Simulation summary

formula, space group, case, method, remark, maximum zone-center phonon frequency (no LO-TO splitting) [1/cm], expt.
TaP (tantalum phosphide), P-6m2, -, PET-OMat-S (machine-learned potential), without LO-TO splitting, 365, "TaP (I41md): highest zone-centre phonon 411 cm⁻¹ (single crystal, Raman at room temperature)"
Al2O3 (aluminum oxide), R3m, under biaxial strain of -0.75% in the (0001) plane, SevenNet-l3i5 (machine-learned potential), without LO-TO splitting, 844, "unstrained Al2O3 (corundum, R-3c): highest zone-centre phonon 751 cm⁻¹ (ceramic, Raman backscattering)"
1T-HfS2, P-3m1, -, DFT (LDA), without LO-TO splitting, 340, "highest zone-centre phonon 336 cm⁻¹ (single crystal, Raman scattering)"
SrHF (strontium hydride fluoride), F-43m, -, DFT-PBEsol, without LO-TO splitting, 830, -
SrCa6Sn, P4/mmm, -, SevenNet-0 (machine-learned potential), without LO-TO splitting, 162, -
GeAsSe, -, nanosheet, DFT-PBEsol, without LO-TO splitting, 325, -
WZrSe4, P-6m2, -, GFN1-xTB (tight binding), without LO-TO splitting, 271, -
AlSb, Cmcm, "+3% uniaxial strain along [010], other dimensions held", DFT-PBE, without LO-TO splitting, 239, unstrained AlSb (F-43m): highest zone-centre phonon 319 cm⁻¹ (infrared reststrahlen reflectivity)
cubic tungsten(VI) oxide, -, under biaxial strain of +1.6% in the (001) plane, PET-OMat-S (machine-learned potential), without LO-TO splitting, 637, -
HfSSe, P3m1, -, optB88-vdW, without LO-TO splitting, 299, -
RuRhCo2, P3m1, -, SevenNet-l3i5 (machine-learned potential), without LO-TO splitting, 293, -
Ge2ScSb3Se8, C222, -, MACE-MPA-0 (machine-learned potential), without LO-TO splitting, 181, -